crystal	symmetry	case	method	volume per atom [Å³/atom]	measured
intermetallic Ca4La3Au3	P6_3mc, no. 186	-	DFT-r2SCAN	31.5	-
bismuth gallium oxide BiGaO3	Pcca, no. 54	-	DFT-r2SCAN	13.9	-
KBiF6	Fm-3m	-	PBE0	25.2	KBiF6 (P-4c2): volume 17.33 Å³/atom (diffraction)
(H3O)Na2(HF)2(HF2)F2	C2/m, no. 12	-	r2SCAN+rVV10	10.2	-
CaBiO2Cl	Pnma, no. 62	ISPIN = 1	r2SCAN+rVV10	19.8	-
manganese iron fluoride MnFeF6	C2, no. 5	-	r2SCAN+U	12.6	-
Ag3AsSe3	R3c, no. 161	-	r2SCAN+rVV10	22.9	volume 23.06 Å³/atom (diffraction)
Cr(BF4)F	C2/c, no. 15	-	r2SCAN+rVV10	12.7	-